Calculations on Al in Fm-3m, #225 with r²SCAN yield a λ_ep of 0.364 and an electronic MFP λ_e (T = 300 K) of 28.20 nm. When it is measured, the electron–phonon coupling constant is 0.39 (empirical value).
Calculations on CrB-type TaB with r²SCAN yield a λ_ep of 0.254 and an electronic MFP λ_e (T = 300 K) of 17.57 nm.
With r²SCAN, we obtain for C15 LaMg2 in Fd-3m a λ_ep of 0.542 and an electronic MFP λ_e (T = 300 K) of 3.810 nm.
Calculations on L12 Ni₃Si with r²SCAN (remark: doubtful) yield a λ_ep of 0.125 and an electronic MFP λ_e (T = 300 K) of 9.299 nm.
With r²SCAN, we obtain for Nb3Ir in Pm-3n a λ_ep of 0.479 and an electronic MFP λ_e (T = 300 K) of 5.425 nm.
With r²SCAN, we obtain for B2 AgMg in Pm-3m, #221 a λ_ep of 0.233 and an electronic MFP λ_e (T = 300 K) of 26.03 nm.
With r²SCAN, we obtain for Au in Fm-3m a λ_ep of 0.207 and an electronic MFP λ_e (T = 300 K) of 30.59 nm. Experiment gives it an electron–phonon coupling constant of 0.13 (femtosecond pump-probe reflectivity).
With GGA-PBEsol, we obtain for fluorite-type LuH2 in Fm-3m a λ_ep of 0.270 and an electronic MFP λ_e (T = 300 K) of 11.80 nm.
Calculations on OsHf in Pm-3m, #221 with r²SCAN yield a λ_ep of 0.071 and an electronic MFP λ_e (T = 300 K) of 79.61 nm.
Calculations on rutile-type RhO₂ (-1.5% biaxial strain parallel to (110)) with GGA-PBEsol yield a λ_ep of 0.177 and an electronic MFP λ_e (T = 300 K) of 12.06 nm.
With r²SCAN, we obtain for rock-salt ScP in Fm-3m a λ_ep of 0.102 and an electronic MFP λ_e (T = 300 K) of 33.77 nm.
With r²SCAN, we obtain for CaF2-type Ga₂Pt a λ_ep of 0.688 and an electronic MFP λ_e (T = 300 K) of 8.001 nm.
With GGA-PBEsol, we obtain for ZnLa in Pm-3m (remark: doubtful) a λ_ep of 0.796 and an electronic MFP λ_e (T = 300 K) of 3.000 nm.
With GGA-PBEsol, we obtain for rock-salt ZrN in Fm-3m (+1% uniaxial strain along [110]) a λ_ep of 0.700 and an electronic MFP λ_e (T = 300 K) of 5.968 nm. As measured, unstrained ZrN (Fm-3m) has an electron–phonon coupling constant of 0.627 (by McMillan's formula from the critical temperature).
Calculations on NaCl-type ScAs with GGA-PBEsol yield a λ_ep of 0.120 and an electronic MFP λ_e (T = 300 K) of 27.46 nm.
Calculations on face-centered cubic Pt with r²SCAN yield a λ_ep of 0.697 and an electronic MFP λ_e (T = 300 K) of 5.066 nm. Experiment gives it an electron–phonon coupling constant of 0.6 (empirical, from tunnelling, Tc and specific heat).
Calculations on CsCl-type GaRu with r²SCAN yield a λ_ep of 0.506 and an electronic MFP λ_e (T = 300 K) of 5.893 nm.
With GGA-PBEsol, we obtain for L12 Ag3Au in Pm-3m a λ_ep of 0.137 and an electronic MFP λ_e (T = 300 K) of 43.38 nm.
With GGA-PBEsol, we obtain for fcc Ir in Fm-3m, #225 a λ_ep of 0.396 and an electronic MFP λ_e (T = 300 K) of 9.127 nm. Experiment gives it an electron–phonon coupling constant of 0.34 (by McMillan's formula).
With r²SCAN, we obtain for CsCl-type YMg a λ_ep of 0.387 and an electronic MFP λ_e (T = 300 K) of 4.066 nm.
Calculations on face-centered cubic Ti (at 12 GPa) with GGA-PBEsol yield a λ_ep of 1.268 and an electronic MFP λ_e (T = 300 K) of 1.678 nm. In experiments on Ti (P63/mmc) at ambient pressure, the electron–phonon coupling constant is 0.38 (empirical, from tunnelling, Tc and specific heat).
Calculations on B2 RuSc in Pm-3m, #221 with GGA-PBEsol yield a λ_ep of 0.425 and an electronic MFP λ_e (T = 300 K) of 9.425 nm.
Calculations on antiperovskite Sc3InN in Pm-3m with r²SCAN yield a λ_ep of 0.170 and an electronic MFP λ_e (T = 300 K) of 9.813 nm.
Calculations on CrB-type CaSi in Cmcm, #63 with GGA-PBEsol yield a λ_ep of 0.258 and an electronic MFP λ_e (T = 300 K) of 8.558 nm.
Calculations on L12 Al₃Sc in Pm-3m, #221 with r²SCAN yield a λ_ep of 0.201 and an electronic MFP λ_e (T = 300 K) of 22.71 nm.
Calculations on NiWMoAl in F-43m with r²SCAN (remark: doubtful: a missing or small moment may come from starting with too little spin, or none) yield a λ_ep of 0.358 and an electronic MFP λ_e (T = 300 K) of 4.293 nm.
With GGA-PBEsol, we obtain for B1 ZrC a λ_ep of 0.172 and an electronic MFP λ_e (T = 300 K) of 22.15 nm.
With GGA-PBEsol, we obtain for VTa in Pm-3m, #221 a λ_ep of 1.155 and an electronic MFP λ_e (T = 300 K) of 2.330 nm. In the lab, Ta0.5V0.5 (alloy, Im-3m) shows an electron–phonon coupling constant of 0.558 (by McMillan's formula, McMillan formula).
Calculations on WC-type NbN (+1% biaxial strain parallel to (11-20)) with GGA-PBEsol (remark: doubtful) yield a λ_ep of 0.098 and an electronic MFP λ_e (T = 300 K) of 22.57 nm. In experiments on unstrained NbN (Fm-3m), the electron–phonon coupling constant is 0.906 (by McMillan's formula).
With GGA-PBEsol, we obtain for rock-salt ZrB a λ_ep of 0.447 and an electronic MFP λ_e (T = 300 K) of 7.659 nm.
Calculations on Mo in Im-3m, #229 (at 5 GPa) with r²SCAN yield a λ_ep of 0.413 and an electronic MFP λ_e (T = 300 K) of 13.76 nm. In experiments on Mo (Im-3m) at ambient pressure, the electron–phonon coupling constant is 0.41 (by McMillan's formula, inverted McMillan formula from Tc and the Debye temperature).
With GGA-PBEsol, we obtain for MoV2 in Fd-3m (on the lattice of TaV2) a λ_ep of 0.372 and an electronic MFP λ_e (T = 300 K) of 6.558 nm.